Task: estimate the PBEsol result for In$_2$CS in R3m, No. 160 (+1% biaxial strain in the (0001) plane).
Answer: energy relative to the unstrained cell 2.123 meV/atom and mean in-plane stress, positive in tension 1.721 GPa

Q: What does PBEsol give for LaB$_6$ in Pm$\bar{3}$m, No. 221 (-3% biaxial strain in the (111) plane, other dimensions held)?
A: The theoretical band gap is 0.00 eV.

Task: estimate the PBE result for Y$_2$CdZrO$_6$ in P2$_1$/c, No. 14 (+3% uniaxial strain along [100]).
Answer: lattice constant a 9.409 Å, lattice constant b 5.326 Å, lattice constant c 5.733 Å, density 5.522 g/cm³, mean distance to the nearest neighbour 2.165 Å and shortest distance from Cd to its first shell of neighbours 2.217 Å

Q: What does PBE give for TiZrC$_2$ in P4/nmm, No. 129 (remark: doubtful: it includes the strain energy of another functional's geometry)?
A: The formation energy is -0.84 eV per atom.

Task: estimate the r²SCAN+rVV10 result for MnRh$_2$Lu in Fm$\bar{3}$m, No. 225.
Answer: density of states within about 0.2 eV of the Fermi level 0.453 states/eV per atom, mean Fermi velocity 4.321 10⁵ m/s, spin polarisation near the Fermi level 26.72 % and largest spin moment on one atom 4.034 μB

Q: What does LDA give for ε-HFeO$_2$?
A: The magnetic moment is 0.79 μB per atom.

Q: What does PBEsol give for GeSi$_9$ in Imm2, No. 44 (+6.75% shear strain between [100] and [001])?
A: The energy relative to the unstrained cell is 21.09 meV/atom and the shear stress is 4.855 GPa.

Q: What does PET-OMAD-S+D3(BJ) (machine-learned potential) give for AsPS$_3$ in C2/m, No. 12?
A: The volume is 17.8 Å³ per atom.

Task: estimate the PBE result for NbCrN in P4/nmm.
Answer: volume 11.2 Å³ per atom
Measurements on NbCrN (P4/nmm) find a volume of 11.36 Å³/atom (diffraction).

Task: estimate the HSE03 result for tetragonal PbTiO$_3$ in P4mm, No. 99 (-0.8% biaxial strain in the (001) plane).
Answer: theoretical smallest direct gap 3.612 eV

Task: estimate the LDA result for high-temperature Ru$_2$Ge$_3$ (+1.5% biaxial strain in the (001) plane).
Answer: energy relative to the unstrained cell 6.937 meV/atom and mean in-plane stress, positive in tension 5.040 GPa

Task: estimate the r2SCAN result for InGaPSb in Pmm2, No. 25 (+2.4% biaxial strain in the (100) plane) (remark: doubtful: so small a gap may close between the k-points).
Answer: theoretical band gap 0.04 eV

Q: What does PET-OMat-S (machine-learned potential) give for Pt2CoRuSi4 in Pm?
A: The formation energy is -0.62 eV per atom.

Q: What does revPBE give for In$_3$Sn in Cmmm, No. 65 (+1.5% biaxial strain in the (010) plane)?
A: The density of states within about 0.2 eV of the Fermi level is 0.483 states/eV per atom.

Task: estimate the PBE result for MnRhPdSn in F$\bar{4}$3m, No. 216 (at 15 GPa).
Answer: magnetic moment 1.03 μB per atom

Q: What does PET-MAD-S 1.6 (machine-learned potential) give for Ba$_4$Nb$_2$O$_9$ in P6$_3$/m, No. 176 (+0.8% biaxial strain in the (0001) plane)?
A: The energy relative to the unstrained cell is 1.007 meV/atom and the mean in-plane stress, positive in tension is 1.144 GPa.